DFT results

We ran HSE06 hybrid DFT on the strontium thioaluminate (001) surface (space group Fddd, No. 70) (half a layer of Sr termination above S, from the bulk band edges) and found that its ionization energy is 5.15 eV.

We ran r²SCAN+rVV10 on the aurous iodide (101) surface (space group P4<sub>2</sub>/ncm, No. 138) (half a layer of Au termination above I, from the bulk band edges) and found that its ionization energy is 5.39 eV.

When the lanthanum fluoride molybdate (110) surface (space group C2/m, No. 12) (half a layer of O termination above half a layer of O and Mo, from the bulk band edges) is calculated with HSE06 hybrid DFT, the ionization energy is 9.46 eV.

We ran r2SCAN meta-GGA on the (100) face of zhangpeishanite (barium chlorofluoride) (BaClF termination above BaClF, from the bulk band edges) and found that its ionization energy is 6.44 eV.

We ran r2SCAN meta-GGA on the (331) surface of ceria (CeO2) (space group Fm-3m) (ending in O over Ce, from the bulk band edges) and found that its ionization energy is 5.91 eV. As measured, CeO2 (Fm-3m) has an ionisation energy of 7.55 eV (film, (111) face, photoelectron spectroscopy).

We ran r²SCAN+rVV10 on the Cs<sub>4</sub>Re<sub>6</sub>(CN)<sub>4</sub>S<sub>9</sub> (01-1) surface (space group P-1, No. 2) (N termination above N and Cs, from the bulk band edges) and found that its ionization energy is 4.37 eV.

We ran r2SCAN meta-GGA on the Ba<sub>3</sub>SrIrO<sub>6</sub> (10-11) surface (space group R-3c, No. 167) (half a layer of Ba termination above O, from the bulk band edges) (remark: The ionisation energy lies outside the usual range, so it may be wrong) and found that its ionization energy is 3.52 eV.

We ran HSE06 hybrid DFT on orthorhombic BaTiOF₄ (1 1 0) (space group #57) (terminated by F over Ba, from the bulk band edges) and found that its ionization energy is 7.98 eV.

When the (102) surface of Cd3ZnTe4 (space group I-42m) (ending in Te over Cd3ZnTe2, from the bulk band edges) is calculated with r²SCAN+rVV10, the ionization energy is 5.49 eV.

When the Cd<sub>2</sub>Ge<sub>2</sub>As<sub>3</sub>P (11-1) surface (space group C2, No. 5) (CdAs termination above Ge, from the bulk band edges) is calculated with r²SCAN+rVV10, the ionization energy is 5.01 eV.

When the Ag<sub>2</sub>CdZn<sub>3</sub>Ga<sub>2</sub>S<sub>8</sub> (010) surface (space group P1, No. 1) (S termination above Ag, from the bulk band edges) is calculated with r2SCAN meta-GGA, the ionization energy is 6.26 eV.

We ran HSE06 hybrid DFT on the lead cobalt tungstate (10-1) surface (space group C2/m, No. 12) (2 O termination above O, from the bulk band edges) and found that its ionization energy is 6.32 eV.

We ran HSE06 hybrid DFT on the La<sub>2</sub>Bi<sub>4</sub>O<sub>9</sub> (201) surface (space group C2, No. 5) (O termination above Bi and O, from the bulk band edges) and found that its ionization energy is 5.54 eV.

We ran r2SCAN meta-GGA on the Sr<sub>2</sub>ScSbO<sub>6</sub> (001) surface (space group P2<sub>1</sub>/c, No. 14) (2 O termination above ScSb, from the bulk band edges) and found that its ionization energy is 6.11 eV.

We ran r²SCAN+rVV10 on the AsSe<sub>2</sub> (110) surface (space group C2/m, No. 12) (As termination above AsSe, from the bulk band edges) and found that its ionization energy is 4.96 eV.

When the Ca<sub>4</sub>PdO<sub>6</sub> (01-12) surface (space group R-3c, No. 167) (half a layer of Ca termination above O, from the bulk band edges) is calculated with HSE06 hybrid DFT, the ionization energy is 3.61 eV.

We ran r²SCAN+rVV10 on the CsGdSiS<sub>4</sub> (001) surface (space group P2<sub>1</sub>2<sub>1</sub>2<sub>1</sub>, No. 19) (Cs termination above S, from the bulk band edges) and found that its ionization energy is 4.01 eV.

When the MgCdS<sub>2</sub> (001) surface (space group P-4m2, No. 115) (half a layer of Cd termination above S and Mg, from the bulk band edges) is calculated with HSE06 hybrid DFT, the ionization energy is 6.39 eV.

When the trithorium tetranitride (01-15) surface (space group R-3m, No. 166) (N termination above ThN, from the bulk band edges) is calculated with HSE06 hybrid DFT, the ionization energy is 3.80 eV.

When the HgCd<sub>2</sub>SeS<sub>2</sub> (100) surface (space group Cmc2<sub>1</sub>, No. 36) (HgSe termination above CdS, from the bulk band edges) is calculated with r²SCAN+rVV10, the ionization energy is 5.95 eV.

We ran r2SCAN meta-GGA on the (110) surface of pyrochlore Y2Hf2O7 (space group Fd-3m) (ending in half a plane of O over half a plane of YHf, half a plane of O and YHfO3, from the bulk band edges) and found that its ionization energy is 5.91 eV.

When the vacancy-ordered double perovskite cesium chlorostannate (331) surface (space group Fm-3m, No. 225) (2 Cl termination above CsCl, from the bulk band edges) is calculated with HSE06 hybrid DFT, the ionization energy is 8.16 eV.

When the (010) surface of Cd4Te3Se (space group Pmm2) (ending in CdTe over CdSe, from the bulk band edges) is calculated with r²SCAN+rVV10, the ionization energy is 5.57 eV.

We ran HSE06 hybrid DFT on the (1110) surface of Mg5TeSe4 (space group I-4m2) (ending in Mg5TeSe4 over Mg5TeSe4, from the bulk band edges) and found that its ionization energy is 6.12 eV.

We ran r²SCAN+U on the RbMnF<sub>4</sub>·H<sub>2</sub>O (101) surface (space group C2/c, No. 15) (H (out of FH) termination above Rb, F (out of FH) and O, from the bulk band edges) and found that its ionization energy is 5.43 eV.

When the (01-15) surface of ZnCr2SnO6 (space group R3) (ending in O over O and CrSn, from the bulk band edges) is calculated with HSE06 hybrid DFT, the ionization energy is 7.30 eV.

We ran r2SCAN meta-GGA on the (101) surface of AgGaSeS (space group I212121) (ending in Se over Ga, from the bulk band edges) and found that its ionization energy is 5.91 eV.

We ran HSE06 hybrid DFT on the Ca<sub>4</sub>Nb<sub>2</sub>O<sub>9</sub> (10-1) surface (space group P2<sub>1</sub>/c, No. 14) (O termination above CaO<sub>2</sub>, from the bulk band edges) and found that its ionization energy is 7.81 eV.

We ran r2SCAN meta-GGA on the Ag<sub>2</sub>Pd(SO<sub>4</sub>)<sub>2</sub> (001) surface (space group P-1, No. 2) (O termination above AgO, from the bulk band edges) and found that its ionization energy is 6.49 eV.

We ran HSE06 hybrid DFT on the BeGeSb<sub>2</sub> (101) surface (space group I-42d, No. 122) (half a layer of Sb termination above Be, from the bulk band edges) and found that its ionization energy is 4.42 eV.

When the Cs<sub>2</sub>MgCl<sub>4</sub> (001) surface (space group Pnma, No. 62) (Cs termination above 2 Cl, from the bulk band edges) is calculated with HSE06 hybrid DFT, the ionization energy is 7.33 eV.

We ran HSE06 hybrid DFT on the (010) surface of BaSr2O3 (space group Immm) (ending in BaSr2O3 over BaSr2O3, from the bulk band edges) and found that its ionization energy is 4.13 eV.